[r²SCAN] orthorhombic Sc2Pt3Si2 (Pbam, #55): volume = 16.0 Å³ per atom; vs expt.: volume = 15.87 Å³/atom (298 K, diffraction)
[r²SCAN] triclinic MnPd15Se32 (P-1, #2): volume = 21.0 Å³ per atom
[r2SCAN+rVV10] tetragonal zinc difluoride, non-spin-polarized: volume = 11.4 Å³ per atom; vs expt.: ZnF2 (P42/mnm): volume = 11.55 Å³/atom (diffraction)
[r²SCAN] ZrIrAs (Pnma): volume = 16.6 Å³ per atom
[r2SCAN+rVV10] tetragonal Zn2AsI (I-42d, #122): volume = 26.8 Å³ per atom
[r²SCAN] monoclinic Pd6P (P2_1/c, #14): volume = 15.0 Å³ per atom; vs expt.: volume = 14.72 Å³/atom (diffraction)
[r²SCAN] cadmium telluride: volume = 35.2 Å³ per atom; vs expt.: volume = 34.01 Å³/atom (diffraction)
[HSE06] Bi16O16(SO3)7(SeO3) (P1): volume = 14.5 Å³ per atom